First-principles data

We ran LAK on titanium nitride (TiN) [No. 187] and found that its magnetic moment per atom is 0.44 Bohr magnetons per atom.
We ran PBEsol+SOC on VH₄O₂Cl₂ [No. 12] (remark: not the ground state) and found that its magnetic moment per atom is 0.33 Bohr magnetons per atom.
We ran PBEsol on CrHfSi₂C₄ [No. 156] and found that its magnetic moment per atom is 0.23 Bohr magnetons per atom.
When Pd₂Ni₃Co [No. 156] (on the lattice of CoNi3Cu2) is calculated with r2SCAN, the magnetic moment per atom is 0.74 Bohr magnetons per atom.
When MnHgSSe [No. 8] is calculated with r2SCAN (remark: not the ground state), the magnetic moment per atom is 1.25 Bohr magnetons per atom.
When MnRuTe₄ [No. 10] is calculated with HSE06, the magnetic moment per atom is 0.50 Bohr magnetons per atom.
We ran WC on L12 Pd₃V (+0.8% biaxial strain in the (111) plane) (remark: not the ground state; doubtful) and found that its magnetic moment per atom is 0.31 Bohr magnetons per atom.
When CuZnBa₄O₆ [No. 12] is calculated with optB86b-vdW, the magnetic moment per atom is 0.08 Bohr magnetons per atom.
When Ni₅Mn [No. 65] (+3.38% shear strain between [100] and [010]) is calculated with optB86b-vdW, the magnetic moment per atom is 1.01 Bohr magnetons per atom.
We ran PBEsol on tetragonal perovskite SRO [No. 140] (+2% uniaxial strain along [001], other dimensions held) and found that its magnetic moment per atom is 0.34 Bohr magnetons per atom. Experiment gives unstrained SrRuO3 (perovskite) a saturation moment per atom of 0.32 μB (approximate, ground state).
When MnAu4 [I4/m] is calculated with PBEsol+SOC, the magnetic moment per atom is 0.82 Bohr magnetons per atom. In experiments on MnAu4 (I4/m), the saturation moment per atom is 0.83 μB (Ni4Mo type, 0 K, ordered state).
When VCa₂O₃ [No. 12] is calculated with HSE06, the magnetic moment per atom is 0.00 Bohr magnetons per atom.
When V3InO6 [R3] is calculated with PBEsol, the magnetic moment per atom is 0.60 Bohr magnetons per atom.
When InPd₆V [No. 123] is calculated with LDA, the magnetic moment per atom is 0.03 Bohr magnetons per atom.
We ran r2SCAN+rVV10 on NiIrMnNb [No. 47] and found that its magnetic moment per atom is 0.68 Bohr magnetons per atom.
When TiLaMg₆ [No. 123] is calculated with HSE06 (remark: not the ground state), the magnetic moment per atom is 0.14 Bohr magnetons per atom.
When Mn2P [P4/nmm] is calculated with PBEsol (remark: not the ground state), the magnetic moment per atom is 1.26 Bohr magnetons per atom.
We ran LDA+U on rhombohedral lanthanum ferrite and found that its magnetic moment per atom is 1.00 Bohr magnetons per atom. Experimentally, LaFeO3 (orthorhombic perovskite, Pnma) has a saturation moment per atom of 0.0088 μB (single crystal, in a saturating field, weak ferromagnetic moment of canted antiferromagnet, bulk).
We ran r2SCAN on trimanganese silicide (Mn₃Si) [No. 221] (on the lattice of Mn3Ge) and found that its magnetic moment per atom is 2.33 Bohr magnetons per atom.
We ran BLYP on SnNi [No. 194] (on the lattice of PtSn) and found that its magnetic moment per atom is 0.00 Bohr magnetons per atom.
When GaCoMn₂ [No. 216] is calculated with PBEsol+SOC (remark: doubtful: the run may have ended in a false, metastable or unconverged electronic or spin state), the magnetic moment per atom is 1.79 Bohr magnetons per atom. Measurements on GaCoMn2 (F-43m) find a saturation moment per atom of 0.5125 μB (polycrystal, 5 K, SQUID VSM magnetisation).
We ran PBEsol on L10 CoPt [P4/mmm] (-2.4% uniaxial strain along [110]) and found that its magnetic moment per atom is 1.10 Bohr magnetons per atom. In the lab, unstrained CoPt (P4/mmm) shows a net moment of 1.2 μB/atom.
We ran PBEsol on InCd₂Co₄Mn [No. 47] (remark: doubtful) and found that its magnetic moment per atom is 0.76 Bohr magnetons per atom.
When Al₂RhTi [No. 139] (at 4.5 GPa) is calculated with r2SCAN, the magnetic moment per atom is 0.33 Bohr magnetons per atom.